DFT results

When anti-Ruddlesden-Popper Sr4Sb2O is calculated with DFT-HSE06, the calculated smallest valence-to-conduction band separation at the same k-point is 1.69 eV and the calculated E_gap with SO coupling is 1.35 eV.
We ran DFT-HSE06 on LiGeSi2As3 in Pnma and found that its calculated smallest valence-to-conduction band separation at the same k-point is 1.80 eV.
We ran DFT-HSE06 on K2Zn6O7 in P42/mnm and found that its calculated smallest valence-to-conduction band separation at the same k-point is 2.57 eV.
When Mg6AsPN2 in Pmn2_1 is calculated with DFT-HSE06, the calculated smallest valence-to-conduction band separation at the same k-point is 2.32 eV and the calculated E_gap with SO coupling is 2.29 eV.
We ran DFT-HSE06 on Bi2Mn2Ba in I4/mmm and found that its calculated smallest valence-to-conduction band separation at the same k-point is 0.90 eV.
When BiSrO3 in P2_1/c is calculated with DFT-HSE06, the calculated smallest valence-to-conduction band separation at the same k-point is 2.02 eV.
When NaInSn3Se2S6 in P-3m1 is calculated with DFT-HSE06, the calculated smallest valence-to-conduction band separation at the same k-point is 2.03 eV.
We ran DFT-HSE06 on Al3YS6 in P-31c and found that its calculated smallest valence-to-conduction band separation at the same k-point is 4.27 eV.
We ran r²SCAN+U on Al5NiO9 in Cc and found that its calculated smallest valence-to-conduction band separation at the same k-point is 0.57 eV.
We ran DFT-HSE06 on Al5Bi3O12 in Ia-3d and found that its calculated smallest valence-to-conduction band separation at the same k-point is 4.59 eV and its calculated E_gap with SO coupling is 3.81 eV.
We ran DFT-HSE06 on K2PbHgS4 in I-42m and found that its calculated smallest valence-to-conduction band separation at the same k-point is 2.28 eV.
When IrO2 in I4/m is calculated with DFT-HSE06, the calculated smallest valence-to-conduction band separation at the same k-point is 0.39 eV.
We ran DFT-HSE06 on HfNa2GeO5 in Cmc2_1 and found that its calculated smallest valence-to-conduction band separation at the same k-point is 5.14 eV.
We ran DFT-HSE06 on WNaSiBP4 in R3m and found that its calculated smallest valence-to-conduction band separation at the same k-point is 1.10 eV.
When TaO2(NO3) in Immm is calculated with DFT-HSE06, the calculated smallest valence-to-conduction band separation at the same k-point is 4.52 eV, the calculated E_gap with SO coupling is 4.51 eV, the ρ is 3.47 g cm⁻³ and the decomposition energy ΔEd (compound minus competing phases) is 75 meV per atom.
We ran DFT-HSE06 on Y2O2CN2 in P-3m1 and found that its calculated smallest valence-to-conduction band separation at the same k-point is 5.23 eV.
When In2BeMg3Li2Te8 in P1 is calculated with DFT-HSE06, the calculated smallest valence-to-conduction band separation at the same k-point is 2.68 eV and the calculated E_gap with SO coupling is 2.24 eV.
When CaBa2O2I2 in I4/mmm is calculated with DFT-HSE06, the calculated smallest valence-to-conduction band separation at the same k-point is 4.49 eV.
We ran DFT-HSE06 on ZnErTlS3 in R-3m (remark: 4f levels left out) and found that its calculated smallest valence-to-conduction band separation at the same k-point is 2.72 eV and its calculated E_gap with SO coupling is 1.88 eV.
We ran DFT-HSE06 on Ga2NaKO4 in P222_1 and found that its calculated smallest valence-to-conduction band separation at the same k-point is 4.60 eV, its calculated E_gap with SO coupling is 4.59 eV, its ρ is 3.88 g cm⁻³ and its decomposition energy ΔEd (compound minus competing phases) is 30 meV per atom.
We ran DFT-HSE06 on orthorhombic LaYO3 in Pnma and found that its calculated smallest valence-to-conduction band separation at the same k-point is 6.34 eV.
We ran DFT-HSE06 on SmBS3 in Pna2_1 (remark: 4f levels left out) and found that its calculated smallest valence-to-conduction band separation at the same k-point is 3.39 eV.
When MgZnBeTe3 in Cc is calculated with HSEsol, the calculated smallest valence-to-conduction band separation at the same k-point is 3.06 eV, the calculated E_gap with SO coupling is 2.69 eV, the ρ is 4.88 g cm⁻³ and the decomposition energy ΔEd (compound minus competing phases) is 24 meV per atom.
We ran DFT-HSE06 on Ga2Ge2AsTe in R3m and found that its calculated smallest valence-to-conduction band separation at the same k-point is 1.02 eV.
When HfCa4GeO8 in P2_1/m is calculated with DFT-r2SCAN, the calculated smallest valence-to-conduction band separation at the same k-point is 4.04 eV.
When C5A3 (Al6Ca5O14) is calculated with DFT-HSE06, the calculated smallest valence-to-conduction band separation at the same k-point is 6.00 eV.
We ran DFT-HSE06 on CdHgTeSe in I2_12_12_1 and found that its calculated smallest valence-to-conduction band separation at the same k-point is 0.64 eV and its calculated E_gap with SO coupling is 0.43 eV.
When SnTl2Te5 in I4/mcm is calculated with DFT-HSE06, the calculated smallest valence-to-conduction band separation at the same k-point is 0.31 eV.
We ran r²SCAN+D4 on GeSb2Te in R3m and found that its calculated smallest valence-to-conduction band separation at the same k-point is 0.57 eV.
We ran DFT-HSE06 on P15S2 in P2_1/c and found that its calculated smallest valence-to-conduction band separation at the same k-point is 1.36 eV.
We ran DFT-HSE06 on Sc2Ge2S5 in P-3m1 and found that its calculated smallest valence-to-conduction band separation at the same k-point is 1.30 eV.
We ran DFT-HSE06 on Nb2BaO6 in C2/m and found that its calculated smallest valence-to-conduction band separation at the same k-point is 5.13 eV. In the lab, Nb2BaO6 (C2221) shows a band gap of 3.84 eV (powder, diffuse reflectance).